Computed values

formula	symmetry	system	functional	remark	result	observed
orthorhombic CaMgGe	Pnma	-	MS-B86bl	doubtful: the gap is so narrow that the bands may be crossed or inverted	computed energy gap 0.0 eV	-
sulphotsumoite (Bi$_3$Te$_2$S)	-	Cd-on-Bi substitution (Cd$_\text{Bi}$) (next to 3 Bi), substitution level 1/18	HSE06+D3(BJ)	doubtful	total spin moment per cell 0.000 μ_B; maximum spin magnetic moment on a single atom 0.000 μ_B	-
monoclinic Mo$_2$As$_3$	C2/m	-	r²SCAN	-	DOS within ~0.4 eV of E$_F$ 0.404 states/eV per atom	-
cubic Rb$_2$RuI$_6$(111) surface	Fm$\bar{3}$m	film thickness 19.1 Å	r2SCAN+rVV10	-	net spin moment 0.2 μB per atom	-
marcasite-type OsTe$_2$(010) surface	-	film thickness 6.4 Å	HSEsol	-	IP 5.2 eV	-
hexagonal MgYIn	P$\bar{6}$2m	Zn-on-Mg substitution (Zn$_\text{Mg}$), doped with 16.7% zinc	r²SCAN	-	DOS within ~0.4 eV of E$_F$ 0.259 states/eV per atom	-
orthorhombic In$_6$NPSb$_4$	Pmm2	neutral In vacancy (V$_\text{In}$) (next to 2 N), 24-atom cell, μ$_i$ = μ$_i$(pure element)	r²SCAN	-	formation energy E$_f$ 2.4 eV	-
orthorhombic SnGe$_6$Si	Amm2	neutral Ge vacancy (V$_\text{Ge}$) (site 3 of 4), 32-atom cell, μ$_i$ = μ$_i$(pure element)	HSE06	doubtful: it includes the strain energy of another functional's geometry	formation energy E$_f$ 3.3 eV	-
cubic Ta$_4$Co$_3$Ru$_5$Al$_4$	P$\bar{4}$3m	-	r²SCAN	-	cell volume per atom 14 Å3/atom	-
tetragonal BaPb$_2$F$_5$I(100) surface	P4/nmm	film thickness 9.0 Å	HSE06	-	IP 6.9 eV	-
tetragonal Be$_{12}$Mo	I4/mmm	neutral Be vacancy (V$_\text{Be}$) (12-fold site), supercell of 52 atoms	PBEsol	-	DOS within ~0.4 eV of E$_F$ 0.190 states/eV per atom	-
RhPoBr	-	neutral Br vacancy (V$_\text{Br}$) in a sheet, supercell of 36 atoms	HSE06	-	thickness t measured between outermost atomic centres 2.924 angstrom; avg. 1NN radial relaxation around the defect (+ outward, − inward) 0.012 angstrom; maximum displacement of a host atom from its unrelaxed position 0.069 angstrom	-
Au2CuZn4	R-3m	(0001) surface, 20.4 Å film	HSE06	-	DOS within ~0.2 eV of E$_F$ 0.223 states/eV per atom	-
monoclinic La$_4$PtSeS$_2$	P2/m	neutral S vacancy (V$_\text{S}$) (site 2 of 2), 32-atom cell, μ$_i$ = μ$_i$(pure element)	MACE-MPA-0 (machine-learned potential)	-	formation energy E$_f$ 4.3 eV	-
YNi11Si	C2/m	neutral Si-on-Ni antisite (next to 8 Ni and 2 Si), 26-atom cell, from the pure elements	HSE06	doubtful: it includes the strain energy of another functional's geometry	formation energy E$_f$ -0.7 eV	-
tetragonal LaPd$_5$P	P4/mmm	As-on-P substitution (As$_\text{P}$), substitution level 1/4	MACE-MPA-0 (machine-learned potential)	-	substitution energy 0.3 eV	-
orthorhombic IrIn$_3$	Cmcm	neutral In vacancy (V$_\text{In}$) (12-fold site), supercell of 24 atoms	HSE06	-	DOS within ~0.4 eV of E$_F$ 0.341 states/eV per atom	-
monoclinic Cr$_2$Ti$_4$TaNbN$_8$	C2/m	-	PBEsol	-	computed energy gap 0.0 eV	-
orthorhombic GaB$_2$As$_2$Sb	Imm2	-	r2SCAN+SOC	doubtful: it includes the strain energy of another functional's geometry	ΔE$_f$ 0.1 eV/atom	-
ZrTiMo2Si4	Pmm2	neutral Ti vacancy, 32-atom cell, from the pure elements	PBEsol	-	formation energy E$_f$ 3.0 eV	-
zircon ScVO$_4$	-	Na-on-vanadium substitution (Na$_\text{V}$), substitution level 1/8	MS-B86bl	doubtful	computed largest eigenvalue gap in the neighborhood of the Fermi level 1.519 eV	undoped ScVO4 (I41/amd): optical gap 3.49 eV (77 K, lowest band of the luminescence excitation spectrum)
rhombohedral KCrSeTe	R3m	-	PBEsol+DMFT	-	highest long-lived on-site d-electron moment in the paramagnetic (PM) phase 3.382 μ_B; largest instantaneous d-shell magnetic moment 3.572 μ_B	-
MoRu3Si2	-	(110) film, about 8 Å thick (on the ordered crystal's own axes)	rev-vdW-DF2	-	DOS within ~0.2 eV of E$_F$ 0.557 states/eV per atom	-
tetragonal Mg$_9$In$_2$Al	P4/mmm	-	r2SCAN+rVV10+SOC	-	DOS within ~0.4 eV of E$_F$ 0.382 states/eV per atom	-
tetragonal Ba$_2$SrFeO$_6$	I4/m	-	HSE06	-	DOS within ~0.2 eV of E$_F$ 0.188 states/eV per atom; spin polarization around the Fermi energy -99.53 %; maximum spin magnetic moment on a single atom 2.645 μ_B	-
trigonal RbLiTeCl$_6$(11$\bar{2}$0) surface	P312	film thickness 9.9 Å	r²SCAN	-	IP 6.7 eV	-
hexagonal TiIrGe(11$\bar{2}$0) surface	P$\bar{6}$m2	film thickness 6.4 Å	HSEsol	-	computed energy gap 0.0 eV	bulk TiIrGe (Pnma): band gap 0 eV (a metal, no gap)
tetragonal Pd$_2$Cu(110) surface	I4/mmm	film thickness 9.6 Å	HSE06	-	DOS within ~0.2 eV of E$_F$ 0.488 states/eV per atom	-
tetragonal AgZn$_2$GaO$_4$	I$\bar{4}$2m	-	PBEsol	-	ΔE$_f$ -1.3 eV/atom	-
zircon-type HoVO$_4$(110) surface	-	film thickness 7.5 Å	PBEsol	-	net spin moment 0.7 μB per atom	-
monoclinic HfTa$_2$MoC$_4$(010) surface	C2/m	film thickness 4.7 Å	PBEsol	-	E$_{surf}$ 3.6 J m⁻²	-
orthorhombic NbCoP(010) surface	Pnma	film thickness 3.6 Å	HISS	-	DOS within ~0.2 eV of E$_F$ 0.325 states/eV per atom	-